HfZrB₄ (No. 191), m/n superlattice, m = 1, n = 1 / PET-OMat-S (machine-learned potential) / E_f -1.0 eV per atom
A15 V₃Sn / rVV10 (remark: doubtful: it includes the strain energy of another functional's geometry) / E_f 0.0 eV per atom; vs lab value: formation enthalpy = -66.9 kJ/mol (cubic, 298 K)
Ag₂B (No. 194) / HISS / electronic density of states near the Fermi level (within about 0.4 eV) 0.269 states/eV per atom
Ir2SnGe (P-6m2), 1 + 1 superlattice / PET-OMat-S (machine-learned potential) / bulk modulus K 163 GPa
FeCo₂Zn (No. 225) / r2SCAN-L (remark: doubtful: it includes the strain energy of another functional's geometry) / E_f -0.1 eV per atom
V₂Cr₂GaSnC₂ (No. 164), m/n superlattice, m = 2, n = 2 / PET-OMat-S (machine-learned potential) / bulk modulus K 142 GPa
Sr₂Li₂BiSbTe₆ (No. 2), m/n superlattice, m = 2, n = 2 / DFT (PBEsol) / V/N 31 Å³/atom
Zn₂SeS (No. 115), m/n superlattice, m = 1, n = 1 / PBEsol+D3(BJ) / effective mass of electrons 0.14 m₀
Na₄SiGeO₆ (No. 8), m/n superlattice, m = 1, n = 1 / PBEsol+D3 / effective mass of electrons 0.45 m₀
Sr₂Cu₂AlGaN₂ (No. 11), m/n superlattice, m = 2, n = 2 / DFT (r2SCAN) / V/N 17 Å³/atom
cubic inverse perovskite Ca₃SiO / HSE03 (remark: doubtful: differences from other cells or methods may come from unequal k-meshes, smearings or other settings) / theoretical VBM–CBM gap 0.4 eV; vs lab value: Ca3SiO (Pnma): band gap = 0.87 eV (powder, diffuse reflectance)
GeSe2 (I-42d) / DFT (r2SCAN) / Hill shear modulus 12.93 GPa / VRH Young's modulus 31.88 GPa / elastic stiffness coefficient c11 37.12 GPa / elastic stiffness coefficient c12 -0.09 GPa / elastic stiffness coefficient c13 21.01 GPa / elastic stiffness coefficient c33 37.21 GPa; vs lab value: GeSe2 (amorphous): shear modulus = 10 GPa, Young's modulus = 27.5 GPa
CrCo₂Ru (No. 119) / MACE-MPA-0 (machine-learned potential) / bulk modulus K 224 GPa
Ag₂CuNi (No. 35), m/n superlattice, m = 2, n = 2 / DFT (PBEsol) / V/N 14 Å³/atom
Hf2TiN (Cmmm) / DFT-LDA / V/N 16 Å³/atom
Ti₄ZnRh (No. 123), m/n superlattice, m = 1, n = 1 / DFT (r2SCAN) / electronic density of states near the Fermi level (within about 0.4 eV) 0.639 states/eV per atom
K₂AlInSb₂ (No. 8), m/n superlattice, m = 1, n = 1 / DFT (r2SCAN) / effective mass of electrons 0.20 m₀
beta-RbCuC₂ / DFT (PBEsol) / effective mass of electrons 0.47 m₀
CrFeNi₈ (No. 85), m/n superlattice, m = 2, n = 2 / SevenNet-l3i5 (machine-learned potential) / Hill shear modulus 81.67 GPa / VRH Young's modulus 215.7 GPa / polycrystalline Poisson's ratio ν (Hill average) 0.320 / polycrystalline P-wave velocity 5.930 km s⁻¹ / shear sound speed (polycrystalline) 3.049 km s⁻¹ / Debye temperature derived from elastic moduli 458.3 K
ScTiGe (No. 129) / DFT (PBEsol) / V/N 18 Å³/atom
TaMoVCrC₂ (No. 6), m/n superlattice, m = 2, n = 2 / hybrid DFT (HSE06) / V/N 12 Å³/atom
Rb2Cu2SSe (Amm2) / PET-MAD-S 1.6 (machine-learned potential) / Hill shear modulus 8.78 GPa / VRH Young's modulus 22.59 GPa / maximum zone-centre phonon frequency ω_max of the modelled cell 405.6 cm⁻¹ / polycrystalline Poisson's ratio ν (Hill average) 0.286 / polycrystalline P-wave velocity 2.861 km s⁻¹ / shear sound speed (polycrystalline) 1.565 km s⁻¹
LuLa3O (Pm-3m) / DFT (PBEsol) / electronic density of states near the Fermi level (within about 0.4 eV) 0.925 states/eV per atom
M-type LuTaO4 (C2/c) / DFT (r2SCAN) / E_f -3.5 eV per atom
CrMoGe₂O₄ (No. 166), m/n superlattice, m = 1, n = 1 / DFT (PBEsol) / maximum local spin moment 2.718 μB
Cu₂GeTeSe₂ (No. 36) / PET-OMat-S (machine-learned potential) / Debye temperature derived from elastic moduli 232.9 K
VRu₂Si (No. 225) / TM (remark: not the ground state) / total magnetic moment per atom 0.2 μ_B/atom
Ni₃Sb (No. 194) / DFT (PBEsol) / E_f -0.2 eV per atom; vs lab value: Ni3Sb (δ, Pmmn): formation enthalpy = -75.3 kJ/mol
SnGeSi₂C₂ (No. 119), m/n superlattice, m = 1, n = 1 / vdW-DF2 / electronic density of states near the Fermi level (within about 0.4 eV) 0.299 states/eV per atom
Cr₄CoRh (No. 51), m/n superlattice, m = 2, n = 2 / PET-OMat-S (machine-learned potential) / E_f 0.1 eV per atom
Mg2Sn2SbPAs2 (P1), 1 + 1 superlattice / PET-MAD-S 1.6+D3(BJ) (machine-learned potential) / V/N 28 Å³/atom
MnPtSe₂S₂ (No. 10), m/n superlattice, m = 4, n = 4 / rev-vdW-DF2 / total magnetic moment per atom 0.5 μ_B/atom